According to GW (G₀W₀@PBE), zinc blende scandium(III) nitride (F-43m) has a calculated band gap of 3.48 eV. Experiment gives ScN (Fm-3m) a band gap of 0.9 eV.

According to DFT (PBEsol), La3N3O4Ti2 (I-4m2) ((001) in-plane biaxial strain of -1.5%) has a calculated band gap of 1.00 eV.

At the HSE06@PBE level, ordered Hf0.6Zr0.4S2 (P-3m1) (applied [1-100]–[11-20] shear of +4.5%) shows a calculated band gap of 1.57 eV.

At the DFT (PBEsol) level, magnesium silicon nitride (R-3m) shows a calculated band gap of 4.26 eV. Experiment gives MgSiN2 (wurtzite-type superstructure, orthorhombic, Pna21) a band gap of 5.6 eV (powder, X-ray absorption and emission spectroscopy).

At the r2SCAN meta-GGA level, Ba2Hf7O16 (R-3) shows a calculated band gap of 4.54 eV.

At the GW (G₀W₀@PBE) level, HfC (P63mc) shows a calculated band gap of 1.08 eV.

According to TPSS, spinel MnO4Rh2 has a calculated band gap of 0.86 eV.

According to r2SCAN meta-GGA, C6NbSi5 (P3m1) has a calculated band gap of 0.00 eV.

According to optB88-vdW, Pd3Nb2Se8 (Pbam) has a calculated band gap of 0.54 eV.

At the DFT (PBEsol) level, LaPd5 (P6/mmm) (constrained to the LaCo5 lattice) shows a calculated band gap of 0.00 eV.

At the SCAN level, SrAl2Si2 (P-3m1) shows a calculated band gap of 0.00 eV.

According to WC, ordered MoS0.8Se1.2 (P-3m1) has a calculated band gap of 0.00 eV.

According to GW (G₀W₀@LDA), GaGeHSr (P3m1) has a calculated band gap of 0.75 eV.

According to DFT (PBEsol), ZrTi3O8 (C222) (+1.2% shear strain between [100] and [010]) (remark: doubtful: the cells may differ in a second way, such as a distortion that only some of them made, so their differences needn't come from the stated change) has a calculated band gap of 2.21 eV.

At the LAK level, TiNbCo6 (P4/mmm) shows a calculated band gap of 0.00 eV.

At the PBE+D3 level, AlInO3 (Cc) (uniaxial [010] strain of +3%) shows a calculated band gap of 2.10 eV.

At the GW (G₀W₀@PBE) level, indium(II) telluride (P6_3/mmc) (remark: doubtful: the step to a band edge, which was taken from another method's bands, may not hold here) shows a calculated band gap of 0.68 eV. Measurements on InTe (P63/mmc) find a band gap of 1.8 eV (film, 2 layers, scanning tunnelling spectroscopy).

At the DFT (PBE) level, Pd3Pt3Si2 (Pmmm) (constrained to the Pd3Ni3Si2 lattice) shows a calculated band gap of 0.00 eV.

According to HSE06@PBE, Ba2LaTaO6 (R-3) has a calculated band gap of 5.43 eV.

According to GW (G₀W₀@PBE), ordered Mg0.25Cd0.5Zn0.25O (Pm) (applied [100]–[010] shear of +5.4%) has a calculated band gap of 1.29 eV.

At the PBE+D3(BJ) level, Hg2I6Pb (R3m) shows a calculated band gap of 1.11 eV.

According to HSE06 hybrid DFT, ordered GaTe0.25Se0.25S0.5 (P3m1) (uniaxial [1-100] strain of +2%) has a calculated band gap of 0.72 eV.

At the revTPSS level, scandium sesquioxide (P4_2/mcm) shows a calculated band gap of 0.50 eV. Measurements on Sc2O3 (Ia-3) find a band gap of 6.0 eV (approximate).

According to r2SCAN meta-GGA, Fe6GaSb (P-6m2) (ferromagnetic) has a calculated band gap of 0.00 eV.

At the DFT-LDA level, schuetteite (Hg3O6S) (P3_121) ((0001) in-plane biaxial strain of +1.2%) shows a calculated band gap of 0.56 eV.

According to MS2, CdS4Se2Zn5 (P3m1) has a calculated band gap of 1.74 eV.

According to HSE06@PBE, AlGa2P3 (Cc) (uniaxial [001] strain of +2.25%) has a calculated band gap of 2.17 eV.

At the GW (G₀W₀@PBE) level, ordered GaP0.5As0.5 (P3m1) ((0001) in-plane biaxial strain of +1.6%) shows a calculated band gap of 1.13 eV. In the lab, unstrained GaP0.5As0.5 (alloy, F-43m) shows a band gap of 2.0 eV (300 K).

According to r2SCAN+rVV10, C3GeSn4 (Amm2) has a calculated band gap of 0.00 eV.

According to PBE0@PBE, Al2As2GaP (I-4m2) ((001) in-plane biaxial strain of +1%) has a calculated band gap of 2.53 eV.

According to revPBE, FeNiB2 (Pmc21) (+0.75% biaxial strain in the (001) plane) has a calculated band gap of 0.00 eV.

At the PBE+D3(BJ) level, BiS3Sb (C2/m) (constrained to the BiSbSe3 lattice) shows a calculated band gap of 0.53 eV.